Calculated properties

Crystal, Space group, System, Theory, Result, lab value
NaCaAsO4, No. 62, (001) plane strained biaxially by +1.5%, DFT (PBE), volume 15.1 A^3/atom, "unstrained NaCaAsO4 (Pnma): volume 14.32 Å³/atom (173 K, diffraction)"
TiO2, No. 152, under uniaxial strain of +0.5% in the [11-20] direction, PET-MAD-S 1.6+D3(BJ) (machine-learned potential), E_strain 0.054 meV per atom; applied uniaxial stress (σ > 0 for tension) 0.197 GPa, -
MgSc2Ga2, P4/mbm, +0.5% biaxial strain in the (001) plane, r2SCAN meta-GGA, electronic DOS in a window of about ±0.2 eV centered on the Fermi energy 0.632 states/eV per atom, -
Pb4SSe3, P4/mmm, -1.5% uniaxial strain along [001], GFN1-xTB (tight binding), E_strain 5.286 meV per atom; applied uniaxial stress (σ > 0 for tension) -4.641 GPa, -